Computed values

Q: What does DFT-PBEsol give for GeSiN2O in No. 8 (under uniaxial strain of +0.5% in the [100] direction)?
A: The lattice constant a is 5.674 Å, the lattice constant b is 9.130 Å, the lattice constant c is 5.006 Å, the density is 3.707 g/cm³, the mean distance to the nearest neighbour is 1.721 Å and the shortest distance from N to its first shell of neighbours is 1.724 Å.

Task: estimate the rev-vdW-DF2 result for AlB3N2As2 in Pmm2.
Answer: lattice constant a 3.162 Å, lattice constant b 6.275 Å, lattice constant c 5.499 Å, density 3.611 g/cm³, mean distance to the nearest neighbour 1.633 Å and shortest distance from B to its first shell of neighbours 1.384 Å

Task: estimate the PBE+U result for CuCr2Mn2O8 in No. 64.
Answer: lattice constant a 6.261 Å, lattice constant b 11.83 Å and lattice constant c 8.051 Å

Q: What does DFT-PBEsol give for LaBiAl2O6 in No. 132 (under 16 GPa)?
A: The lattice constant a is 5.186 Å, the lattice constant c is 7.444 Å, the density is 8.258 g/cm³, the mean distance to the nearest neighbour is 1.971 Å, the shortest distance from La to its first shell of neighbours is 2.443 Å and the longest distance from La to its first shell of neighbours is 2.795 Å.

Task: estimate the PBE+U result for BiMnPbO5 in No. 12.
Answer: lattice constant a 13.36 Å, lattice constant b 5.564 Å, lattice constant c 7.207 Å and β of the conventional cell 111.7 °

Q: What does rVV10 give for ScB3P4 in No. 44 (under 3 GPa)?
A: The lattice constant a is 3.201 Å, the lattice constant b is 10.28 Å, the lattice constant c is 7.422 Å, the density is 2.737 g/cm³, the mean distance to the nearest neighbour is 1.950 Å and the mean distance from the P site to its first shell of neighbours is 1.902 Å.

Q: What does DFT-PBEsol give for NbCrN2 in Pmm2?
A: The lattice constant a is 2.734 Å, the lattice constant b is 2.808 Å, the lattice constant c is 4.838 Å, the density is 7.732 g/cm³, the mean distance to the nearest neighbour is 2.098 Å and the shortest distance from N to its first shell of neighbours is 2.075 Å.

Q: What does DFT-PBEsol give for NiPtF6 in No. 148?
A: The lattice constant a is 4.909 Å, the lattice constant c is 13.57 Å, the density is 6.468 g/cm³ and the mean distance to the nearest neighbour is 1.955 Å.
In the lab, it shows a = 4.93, c = 13.68 Å (diffraction) and a density of 6.35 g/cm³ (LiSbF6 type, powder).

Task: estimate the PBE+U result for Cd2NiGaO5 in Ima2.
Answer: lattice constant a 14.64 Å, lattice constant b 5.558 Å and lattice constant c 5.406 Å

Task: estimate the PBE+D3(BJ) result for TaMoS2Se2 in No. 156.
Answer: lattice constant a 3.290 Å, lattice constant c 24.66 Å, density 7.169 g/cm³ and mean distance to the nearest neighbour 2.476 Å

Q: What does DFT-PBE give for CuIn4 in I4/mmm?
A: The lattice constant a is 3.304 Å, the lattice constant c is 21.63 Å, the density is 7.357 g/cm³, the mean distance to the nearest neighbour is 3.047 Å, the shortest distance from In to its first shell of neighbours is 2.876 Å and the longest distance from In to its first shell of neighbours is 3.425 Å.

Q: What does DFT-PBE give for SrPbTi2O6 in Fm-3m?
A: The lattice constant a is 7.911 Å, the density is 6.527 g/cm³, the mean distance to the nearest neighbour is 2.142 Å, the shortest distance from O to its first shell of neighbours is 1.978 Å and the longest distance from O to its first shell of neighbours is 1.978 Å.

Task: estimate the DFT-PBEsol result for L21 Ni2MgSn.
Answer: lattice constant a 6.092 Å, density 7.649 g/cm³ and mean distance to the nearest neighbour 2.638 Å
As measured, it has a = 6.1 Å (L2_1).

Q: What does DFT-PBE give for HfZr2SiO8 in No. 82?
A: The lattice constant a is 4.983 Å, the lattice constant c is 10.52 Å, the density is 6.574 g/cm³, the mean distance to the nearest neighbour is 1.894 Å, the shortest distance from Hf to its first shell of neighbours is 2.026 Å and the longest distance from Hf to its first shell of neighbours is 2.026 Å.

Q: What does DFT-PBEsol give for KCuVN2 in No. 115 (under uniaxial strain of +1% in the [110] direction)?
A: The lattice constant a is 3.508 Å, the lattice constant c is 6.131 Å, the density is 3.998 g/cm³, the mean distance to the nearest neighbour is 2.137 Å, the shortest distance from V to its first shell of neighbours is 1.978 Å and the longest distance from V to its first shell of neighbours is 1.978 Å.

Task: estimate the DFT-PBE result for ordered Sn0.2Si0.8C in No. 160.
Answer: lattice constant a 3.193 Å, lattice constant c 39.43 Å, density 4.165 g/cm³, mean distance to the nearest neighbour 1.912 Å, shortest distance from Sn to its first shell of neighbours 2.064 Å and longest distance from Sn to its first shell of neighbours 2.215 Å

Task: estimate the DFT-PBE result for Pb2BiSbS6 in No. 12.
Answer: lattice constant a 12.13 Å, lattice constant b 7.176 Å, lattice constant c 7.298 Å, density 5.856 g/cm³, mean distance to the nearest neighbour 2.650 Å and β of the conventional cell 123.2 °

Task: estimate the DFT-PBEsol result for SrPbZrTiO6 in No. 99 (under uniaxial strain of -3% in the [001] direction).
Answer: lattice constant a 4.023 Å, lattice constant c 8.042 Å, density 6.760 g/cm³, mean distance to the nearest neighbour 2.089 Å, shortest distance from Ti to its first shell of neighbours 1.787 Å and longest distance from Ti to its first shell of neighbours 2.016 Å

Q: What does DFT-PBE give for ordered Mg0.25Cd0.5Zn0.25Te in No. 82?
A: The lattice constant a is 6.480 Å, the lattice constant c is 12.96 Å, the density is 5.037 g/cm³ and the mean distance to the nearest neighbour is 2.748 Å.

Task: estimate the DFT-PBEsol result for ordered In0.4Ga0.6As in No. 5 (under uniaxial strain of -2.4% in the [100] direction).
Answer: lattice constant a 12.68 Å, lattice constant b 5.895 Å, lattice constant c 9.057 Å, density 5.508 g/cm³, mean distance to the nearest neighbour 2.481 Å and shortest distance from Ga to its first shell of neighbours 2.444 Å

Q: What does DFT-PBEsol give for rhombohedral cesium lead fluoride?
A: The lattice constant a is 6.831 Å, the lattice constant c is 16.11 Å, the density is 6.078 g/cm³ and the mean distance to the nearest neighbour is 2.486 Å.
In experiments on it, a = 6.85, c = 16.12 Å (diffraction). In experiments on CsPbF3 (Pm-3m), the density is 6 g/cm³.

Task: estimate the DFT-PBE result for Ta3Ru5B2 in No. 127 (under uniaxial strain of -2.4% in the [110] direction).
Answer: lattice constant a 9.372 Å

Q: What does PBE+U give for Mn2RuO4 in No. 64?
A: The lattice constant a is 11.73 Å, the lattice constant b is 5.274 Å and the lattice constant c is 5.271 Å.

Task: estimate the DFT-PBE result for NbCrSi in No. 189 (under uniaxial strain of +1.6% in the [11-20] direction).
Answer: lattice constant a 6.653 Å, lattice constant c 3.293 Å, density 6.764 g/cm³, mean distance to the nearest neighbour 2.483 Å, shortest distance from Cr to its first shell of neighbours 2.365 Å and longest distance from Cr to its first shell of neighbours 2.964 Å
Experiment gives unstrained NbCrSi (Fe2P type, P-62m) a = 6.598, c = 3.359 Å (X-ray diffraction) and a density of 6.6 g/cm³ (direct density measurement).

Q: What does rev-vdW-DF2 give for CdSiAsCl in P3m1?
A: The lattice constant a is 4.166 Å, the lattice constant c is 13.66 Å, the density is 4.058 g/cm³ and the mean distance to the nearest neighbour is 2.535 Å.

Q: What does DFT-PBEsol give for ScGa2AlO6 in R3 (-1.5% biaxial strain in the (0001) plane)?
A: The lattice constant a is 4.966 Å, the lattice constant c is 13.57 Å, the density is 5.283 g/cm³, the mean distance to the nearest neighbour is 1.909 Å, the shortest distance from Ga to its first shell of neighbours is 1.910 Å and the longest distance from Ga to its first shell of neighbours is 2.077 Å.

Q: What does DFT-PBEsol give for FePt2Ni3 in No. 123?
A: The lattice constant a is 2.635 Å, the lattice constant c is 10.58 Å, the density is 14.06 g/cm³, the mean distance to the nearest neighbour is 2.534 Å, the shortest distance from Pt to its first shell of neighbours is 2.601 Å and the longest distance from Pt to its first shell of neighbours is 2.635 Å.

Task: estimate the DFT (r2SCAN) result for wurtzite GaAs in P63mc.
Answer: lattice constant a 3.994 Å, lattice constant c 6.587 Å, density 5.279 g/cm³ and mean distance to the nearest neighbour 2.451 Å
Measurements on it find a = 3.989, c = 6.564 Å (powder). Measurements on GaAs (F-43m) find a density of 5.32 g/cm³ (semi-insulating).

Q: What does DFT (LDA) give for ScIn2GaO6 in R3 (-2.4% uniaxial strain along [11-20])?
A: The lattice constant a is 5.299 Å, the lattice constant c is 14.19 Å, the density is 6.471 g/cm³, the mean distance to the nearest neighbour is 2.003 Å, the shortest distance from In to its first shell of neighbours is 2.078 Å and the longest distance from In to its first shell of neighbours is 2.282 Å.

Task: estimate the DFT-PBEsol result for ordered Na0.5Li0.5CuSe in No. 99 (under uniaxial strain of -3% in the [001] direction).
Answer: lattice constant a 3.945 Å, lattice constant c 6.576 Å, density 5.112 g/cm³, mean distance to the nearest neighbour 2.597 Å, shortest distance from Li to its first shell of neighbours 2.827 Å and longest distance from Li to its first shell of neighbours 2.991 Å

Q: What does DFT-PBE give for ordered Mg0.5Zn0.5O in No. 156 (under 5 GPa)?
A: The lattice constant a is 3.240 Å, the lattice constant c is 10.39 Å, the density is 4.278 g/cm³, the mean distance to the nearest neighbour is 1.970 Å, the shortest distance from O to its first shell of neighbours is 1.959 Å and the longest distance from O to its first shell of neighbours is 1.988 Å.

Task: estimate the DFT-PBEsol result for InAg7O4 in C2/m.
Answer: lattice constant a 7.270 Å, lattice constant b 6.254 Å, lattice constant c 9.605 Å, density 7.316 g/cm³, mean distance to the nearest neighbour 2.079 Å and β of the conventional cell 103.9 °